Compound & Symmetry & Case & Method & Atomic volume [Å^3/atom] & lab value \\
\hline
SrRhNiGa$_{2}$ & I$\bar{4}$m2, tetragonal & - & r2SCAN meta-GGA & 19 & - \\
Ga$_{2}$Al$_{3}$P$_{2}$Sb$_{3}$ & R3m, rhombohedral & pressurized to 1.5 GPa & SOGGA & 24 & - \\
Sc$_{2}$InAlN$_{4}$ & Pm, monoclinic & (010) biaxial strain, ε = +1.5% & DFT (PBEsol) & 14 & - \\
Pt$_{2}$Se$_{3}$Te & P3m1, trigonal & pressurized to 2 GPa & optPBE-vdW & 22 & - \\
Au4Al & I4/m & - & HSE06 hybrid DFT & 17 & Au4Al (P213): volume = 16.59 Å³/atom (diffraction) \\
DyRh2PtB & P4/mmm & - & DFT (PBEsol) & 15 & - \\
TiCu2Al & Fm-3m & +2% biaxial strain in the (110) plane & EAM (force field) & 15 & unstrained TiCu2Al (Fm-3m): volume = 13.66 Å³/atom (diffraction) \\
In3GaN2As2 & Cm & +1% biaxial strain in the (010) plane & PET-MAD-S 1.6+D3(BJ) (machine-learned potential) & 20 & - \\
CaAu$_{2}$Si$_{2}$ & Fmmm, orthorhombic & - & SevenNet-0 (machine-learned potential) & 19 & CaAu2Si2 (I4/mmm): volume = 18.70 Å³/atom (diffraction) \\
K5AuO2Te & P4/mmm & - & PET-OMAD-S (machine-learned potential) & 29 & - \\
TaW$_{2}$ & Fd$\bar{3}$m, cubic & - & SOGGA & 17 & - \\
Fe$_{3}$Ge & Pm$\bar{3}$m, cubic & (001) biaxial strain, ε = +0.8% & DFT (PBEsol) & 12 & unstrained Fe3Ge (P63/mmc): volume = 12.21 Å³/atom (diffraction) \\
NbCo5 & F-43m & at 6 GPa & PET-OMat-S (machine-learned potential) & 12 & - \\
HfSnO$_{4}$ & Pmn2$_{1}$, orthorhombic & - & DFT (PBEsol) & 10 & - \\
GdIr2Si2 & I4/mmm & - & HSE06 hybrid DFT & 16 & - \\
Ba$_{3}$SrN$_{4}$I$_{2}$ & P1, triclinic & - & DFT-LDA & 24 & - \\
CoPtCu & Imm2, orthorhombic & - & HSE06 hybrid DFT & 13 & - \\
HfRhPtGa & I-4m2 & - & PET-OMat-S (machine-learned potential) & 16 & - \\
Ba$_{2}$SrHf$_{2}$O$_{7}$ & I4/mmm, tetragonal & - & HISS+SOC & 15 & - \\
Sn$_{3}$Ge$_{8}$Pb & P3m1, trigonal & - & HISS & 27 & - \\
ZrCu$_{2}$Ga & Fm$\bar{3}$m, cubic & -1.5% axial strain in the [111] direction & r2SCAN+rVV10+SOC & 15 & - \\
Al$_{2}$Tl$_{2}$TeSe$_{3}$ & P3m1, trigonal & - & DFT (PBEsol) & 24 & - \\
Bi4As2Se3 & P-3m1 & -3% uniaxial strain along [1-100] & HSE06+D3 & 28 & - \\
Zr3Ti3Te4 & Amm2 & -1% uniaxial strain along [100] & rVV10 & 24 & - \\
In$_{2}$Ga$_{2}$S$_{3}$Se & P3m1, trigonal & pressurized to 3 GPa & DFT-LDA & 22 & - \\
SnGeO$_{2}$ & P4mm, tetragonal & (001) biaxial strain, ε = -4.5% & r2SCAN+rVV10 & 14 & - \\
Ti3Ni2Au3 & P-62m & - & MACE-MPA-0 (machine-learned potential) & 16 & - \\
L12 Au$_{3}$Cu & - & -1.5% axial strain in the [111] direction & HSE06 hybrid DFT & 16 & unstrained Au3Cu (Pm-3m): volume = 17.07 Å³/atom (diffraction) \\
Ti$_{4}$C$_{3}$O & Cmmm, orthorhombic & - & optPBE-vdW & 10 & - \\
CoSiN$_{2}$ & P6$_{3}$/mmc, hexagonal & - & vdW-DF2 & 10 & - \\
Sc$_{2}$O & P4/nmm, tetragonal & - & MACE-MPA-0 (machine-learned potential) & 16 & - \\
MgPd$_{5}$ & Cmmm, orthorhombic & pressurized to 4.5 GPa & HSE06 hybrid DFT & 15 & - \\